Calculated properties

Within HSE06 hybrid DFT, MgAgAs-type LuPtSb is found to have a calculated direct gap E<sub>g</sub>^dir of 0.34 eV.
Cs6TlGaSb4 in P21/m was studied in r²SCAN, harmonic, where its r2SCAN frequency of the lowest optical mode at Γ (negative values denote imaginary frequencies) equals 17 cm-1, its maximum Γ-point phonon frequency ω<sub>max</sub> (r²SCAN, no non-analytic term correction) equals 236 cm-1, its lowest phonon frequency at cell-doubling wave vectors from r2SCAN (negative values denote imaginary modes) equals 9 cm-1, its max. imag. phonon freq. (r2SCAN, listed as negative, 0 if none) equals 0 cm-1, its phonon cutoff frequency from r2SCAN equals 243 cm-1 and its mean vibrational frequency from the r²SCAN functional equals 66 cm-1.
The (100) surface of OsPtP4 in P21 was studied in r2SCAN meta-GGA, where its E<sub>vac</sub> − E<sub>VBM</sub> equals 5.2 eV.
Zn<sub>2</sub>GeSiAs<sub>4</sub> in I-4, No. 82 (carriers: electrons) was studied in PBEsol, with HSE06's band energies, where its mobility of electrons along the most favourable axis, calculated with full matrix elements equals 1800 cm² V⁻¹ s⁻¹, its ab-plane electron mobility μ<sub>e</sub> for tetragonal, trigonal or hexagonal symmetry equals 1600 cm² V⁻¹ s⁻¹, its electron mobility μ<sub>n</sub> parallel to c (tetragonal, trigonal or hexagonal symmetry) equals 1800 cm² V⁻¹ s⁻¹, its n-type weighted mobility μ<sub>n</sub>(m<sub>d</sub>*/m<sub>0</sub>)^(3/2) equals 310 cm² V⁻¹ s⁻¹, its electron transport lifetime τ<sub>tr</sub> equals 190 fs and its abs(S) at n<sub>e</sub> = 10¹⁸ cm⁻³ (same model) equals 310 uV/K.
Within r2SCAN meta-GGA, GdFeNi<sub>4</sub> in P6/mmm, No. 191 is found to have a largest local moment of 7.17 μ_B, a saturation magnetization of 0.40 T, a magnitude of the spin polarization at the Fermi level of 56 % and an E(lowest non-FM order) − E(FM) of -47 meV per magnetic atom.
Sb6Te13 in P-3m1 was studied in r²SCAN+rVV10, where its volume equals 33 Å³ per atom.
Ni3Be2Si in P-3m1 was studied in r2SCAN meta-GGA, where its volume equals 9 Å³ per atom.
Within r²SCAN+rVV10, KNbTe<sub>2</sub> in P2<sub>1</sub>/m, No. 11 is found to have a volume of 28 Å³ per atom.
Hf3Co2Cu2Sb4 in P-4m2 was studied in r2SCAN meta-GGA, where its magnetic moment per atom equals 0.0 μB/atom.
KTe2O6 in R-3m was studied in r2SCAN meta-GGA, where its volume equals 15 Å³ per atom. As measured, KTe2O6 (C2/m) has a volume of 14.34 Å³/atom (diffraction).
Ba2MoO5 in I4cm was studied in a fit to the RPA's screening (on r²SCAN's bands), where its range-separation parameter μ equals 1.32 Å⁻¹.
Within r²SCAN+rVV10, Sc<sub>4</sub>PtAu<sub>3</sub>Sn<sub>3</sub>Sb in R3m, No. 160 is found to have an E<sub>form</sub> of -1.0 eV per atom.
Within r²SCAN, Reuss's bound at 300 K, V3Cr3C in Fd-3m is found to have a r2SCAN-calculated K<sub>Reuss</sub> at 300 K of 249.4 GPa.
PbPdO<sub>2</sub> in Imma, No. 74 was studied in r²SCAN+rVV10, where its volume equals 15 Å³ per atom. When it is measured, the volume is 15.05 Å³/atom (diffraction).
Li3UF6 in P4/nmm was studied in r²SCAN+U, where its ρ equals 5.55 g/cm3 and its energy relative to the most stable decomposition products equals 85 meV per atom.
Within r2SCAN meta-GGA, CuTa<sub>3</sub>O<sub>8</sub> in P-62m, No. 189 is found to have a magnetic moment per atom of 0.0 μB/atom.